Benchmark for ReO3-type ScF3

Lattice thermal conductivity at 300 K. Calculations give 4.9 W/(m K) with Boltzmann equation in PET-OMat (on a structure that the potential relaxed and DFT didn't), by the Boltzmann equation in a learned potential. Measurements give 9.6 W/(m K) (thermal conductivity, single crystal, 300 K, absolute steady-state axial heat flow).

Formation energy. Calculations give -3.867 eV/atom with revPBE, -4.153 eV/atom with optB88-vdW, -4.256 eV/atom with r²SCAN+D3, -4.088 eV/atom with rVV10, -4.174 eV/atom with LDA, -4.356 eV/atom with B3LYP, -4.256 eV/atom with r2SCAN, -4.204 eV/atom with PBE0, -3.966 eV/atom with PBE, -3.971 eV/atom with PBEsol, -4.018 eV/atom with vdW-DF-cx, -4.256 eV/atom with vdW-DF2, -3.879 eV/atom with RPBE and -4.195 eV/atom with HSE06. Experiment gives -1629.2 kJ/mol, or -4.2214 eV/atom (formation enthalpy, 298 K), -1611.7 kJ/mol, or -4.176 eV/atom (formation enthalpy, 298.15 K), -389.4 kcal/mol, or -4.222 eV/atom (formation enthalpy, 298 K) and -1648 kJ/mol, or -4.27 eV/atom (formation enthalpy, 298 K).

Lattice constant a. Calculations give 4.016 Å with r²SCAN0, 4.094 Å with vdW-DF2, 4.024 Å with r²SCAN+D3, 4.063 Å with PBE, 4.054 Å with B3LYP, 4.033 Å with HSE06, 4.03 Å with r2SCAN, 4.003 Å with HSEsol, 4.033 Å with PBE0, 4.042 Å with optB88-vdW, 4.088 Å with BLYP, 3.973 Å with LDA, 4.026 Å with PBEsol and 4.043 Å with rev-vdW-DF2. Measurements give 4.011 Å (cubic ReO3-type, synchrotron X-ray powder diffraction), 4.01 Å (cubic, A-site-vacant perovskite) and 4.013 Å (300 K, diffraction).

Volume. Calculations give 16.48 Å³/atom with optB86b-vdW, 16.66 Å³/atom with B3LYP, 17.15 Å³/atom with vdW-DF2, 16.37 Å³/atom with PET-MAD-S 1.6 (machine-learned potential), 15.68 Å³/atom with LDA, 17.13 Å³/atom with revPBE, 16.53 Å³/atom with rev-vdW-DF2, 16.43 Å³/atom with vdW-DF-cx, 16.41 Å³/atom with HSE06, 16.37 Å³/atom with r2SCAN, 16.26 Å³/atom with r²SCAN+rVV10, 16.77 Å³/atom with PBE, 16.25 Å³/atom with PBEsol and 16.39 Å³/atom with PBE0. Experiment gives 16.15 Å³/atom (300 K, diffraction).

Highest zone-center phonon (calculated without LO-TO splitting). Calculations give 370.1 cm⁻¹ with CHGNet 0.3.0+D3(BJ) (machine-learned potential), 405.9 cm⁻¹ with revPBE, 450.5 cm⁻¹ with PBEsol, 488.3 cm⁻¹ with LDA, 432.3 cm⁻¹ with PBE, 460.9 cm⁻¹ with vdW-DF2, 461.6 cm⁻¹ with PET-MAD-S 1.6 (machine-learned potential), 467 cm⁻¹ with r2SCAN and 475 cm⁻¹ with r²SCAN+D3(BJ). Experiment gives 520 cm⁻¹ (powder, infrared absorption band).